First-principles data

B3AlN2Sb2 (P3m1)
functional: MACE-MPA-0 (machine-learned potential)
volume: 13.1 Å³ per atom

Sc₇InN₈ (Cmmm)
functional: r2SCAN
volume: 11.6 Å³ per atom

InCuO (Aem2), uniaxial [100] strain of -1%
functional: PBEsol
volume: 16.5 Å³ per atom

alpha-cristobalite SiO2 (P41212), at 1.5 GPa
functional: Vashishta (force field)
volume: 12.7 Å³ per atom
observed: SiO2 (P41212) at ambient pressure: volume 14.27 Å³/atom (diffraction)

GaAl₂N₃ (C222), (100) in-plane biaxial strain of +3%
functional: PBEsol
volume: 11.0 Å³ per atom

CuAu-ordered AlGaAs₂
functional: TPSS
volume: 23.3 Å³ per atom

Sb₂Ga₂P₃As (Pm)
functional: MACE-MPA-0 (machine-learned potential)
volume: 28.0 Å³ per atom

MgCdCu₂O₄ (P4mm)
functional: PET-OMat-S (machine-learned potential)
volume: 14.5 Å³ per atom

Cs3Bi2 (C2/c)
functional: SevenNet-0 (machine-learned potential)
volume: 54.4 Å³ per atom
observed: volume 50.91 Å³/atom (293 K, diffraction)

K₂CuMnF₆ (P4mm)
functional: PBE+U
volume: 14.5 Å³ per atom

TaW (Amm2)
functional: EAM (force field)
volume: 16.8 Å³ per atom

CdSnSb2 (R3m)
functional: PBEsol
volume: 34.3 Å³ per atom